Simulation summary

With r2SCAN, we obtain for La2Ir3Ge5 in Ibam, No. 72 an average volume per atom of 19 Å³/atom.
With r2SCAN, we obtain for LaNiZn in P-62m, No. 189 a heat of formation of -0.4 eV/atom.
With r2SCAN, we obtain for the (21-30) BaAg2Al3 surface in P6/mmm, No. 191 (remark: perhaps lowered by a distortion) a surface formation energy of 0.9 J m-2.
Calculations on the (101) SrGaP surface in Pnma, No. 62 with r2SCAN yield an E_vac − EF of 3.2 eV.
With r2SCAN, we obtain for Zr6FeBi2 in P-62m a highest magnetic moment on any atom of 2.08 Bohr magnetons, a μ0M of 0.00 T, an absolute spin polarisation at the Fermi level of 0.00 % and an energy by which FM order is favored over the best competing order of -6 meV per magnetic atom.
Calculations on Cu8Ti15RuO40 in P1, No. 1 with HSE06 yield a heat of formation of -2.4 eV/atom.
Calculations on the (110) D03-ordered Fe3Co surface with RPBE yield a DFT-RPBE COOH adsorption energy of -0.93 eV, a DFT-RPBE HCOO adsorption energy of -1.39 eV and a DFT-RPBE adsorption energy of COOH relative to that of HCOO of 0.461 eV.
Calculations on the (211) UPt8 surface in I4/mmm, No. 139 with r2SCAN+rVV10 yield a surface formation energy of 2.2 J m-2.
Calculations on LiNiO2 (lithium nickel oxide) in C2/m, No. 12 with r2SCAN yield a ρ of 4.89 g/cm3, an energy above the convex hull of competing phases of 18 meV atom⁻¹, an atomisation energy per atom of 4.52 eV/atom and a density of states at the Fermi level of 0.14 per eV per atom. In experiments on LiNiO2 (R-3m), the density is 4.8 g/cm³.
Calculations on β-Zr2N2S with G0W0 with the Wannier-Mott model (from r2SCAN) (remark: estimated for the indirect exciton, with the direct one at 2.55 eV, and with the binding by the Wannier-Mott model) yield a calculated optical band gap (G0W0-BSE) of 1.45 eV. Experiment gives Zr2N2S (P63/mmc) an optical gap of 2.9 eV (film, nanostructure, 99 nm, ellipsometry).
Calculations on Y3HfRh4 in P4/mmm, No. 123 with r2SCAN yield a net magnetization of 0.0 Bohr magnetons per atom.
With r2SCAN, we obtain for the (01-12) PrAgAl2 surface in R-3m, No. 166 a r2SCAN molecular adsorption energy of CH4 of -0.27 eV.